Q: What does r2SCAN+rVV10 give for ReNBr3 in P-1?
A: The calculated least direct gap is 0.46 eV.

Q: What does r2SCAN give for CsCrP2S7 in C2?
A: The calculated least direct gap is 2.21 eV.

Q: What does HSE06 give for Rb2TcBr6 in Fm-3m, #225?
A: The calculated least direct gap is 2.59 eV.

Q: What does r2SCAN+U give for O3-potassium chromite?
A: The calculated least direct gap is 3.39 eV.

Measurements on Cs2NaYI6 (P21/c) find an optical gap of 3.65 eV (powder, diffuse reflectance).
Q: What does HSE06+D3 give for Cs2NaYI6 in Fm-3m, #225?
A: The calculated least direct gap is 4.13 eV, the density is 4.37 g/cm³ and the energy above competing phases is 18 meV/atom.

Q: What does r2SCAN+U give for Sr4CoO5 in R-3m, #166?
A: The calculated least direct gap is 2.34 eV.

Q: What does HSE06 give for CaAl2Se4 in Cccm, #66?
A: The calculated least direct gap is 4.07 eV.

Task: estimate the HSE06 result for BaB2O3F2 in P31m, #157.
Answer: calculated least direct gap 9.04 eV